PBE+D3(BJ) run on S2 Se4 Sn3 (space group R3, no. 146), at 1.5 GPa (remark: doubtful) finished: static k value = 21.2
PW91 run on rock-salt TiN (space group Fm-3m) (remark: without LO-TO splitting) finished: highest-frequency Γ mode without LO–TO splitting = 509 cm⁻¹
GGA-PBEsol run on ordered Sc0.75In0.25N (space group C2/m, no. 12) finished: cell volume per atom = 11.5 A^3/atom
WC run on V6O7F5 (space group Amm2), Amm2 order with 43% unlike pairs finished: computed energy gap = 0.00 eV
PET-OMat-S (machine-learned potential) run on CsBiMo2O8 (cesium bismuth double molybdate) (space group P-3m1, no. 164) finished: bulk modulus = 21 GPa
HSE06@PBE run on Ta2O5 (ditantalum pentoxide) (space group Pbam, no. 55) finished: computed lowest direct bandgap = 4.830 eV; vs experiment: Ta2O5 (Amm2): band gap = 4.0 eV (powder, diffuse reflectance)
GGA-PBE run on ordered Sc0.75Al0.25N (space group Pm, no. 6), -1% isotropic strain within the (010) plane finished: energy difference ΔE with respect to the unstrained lattice = 1.578 meV per atom, average in-plane normal stress (+ tensile, − compressive) = -1.880 GPa
MACE-MPA-0 (machine-learned potential) run on Cd2 O6 Si1 Sn1 (space group R3, no. 146) (remark: without LO-TO splitting) finished: highest-frequency Γ mode without LO–TO splitting = 652 cm⁻¹
EAM (force field) run on Mo5 Ta1 (space group P2/m, no. 10) finished: cell volume per atom = 15.9 A^3/atom
PBE+D3(BJ) run on ordered Ge0.5Si0.5O2 (space group Cmmm, no. 65), +2% isotropic strain within the (001) plane (remark: without LO-TO splitting) finished: highest-frequency Γ mode without LO–TO splitting = 825 cm⁻¹
GGA-PBEsol run on Si1 W1 (space group Cmmm, no. 65) finished: mean density of states in a window of roughly ±0.2 eV centred on E_F = 0.578 states/eV per atom, ⟨v_F⟩ = 8.122 10⁵ m/s, G_VRH = 85.17 GPa, aggregate Young's modulus Y (VRH) = 228.0 GPa
LDA run on ordered Hf0.5Zr0.5O2 (space group P-4m2, no. 115) (remark: without LO-TO splitting) finished: highest-frequency Γ mode without LO–TO splitting = 666 cm⁻¹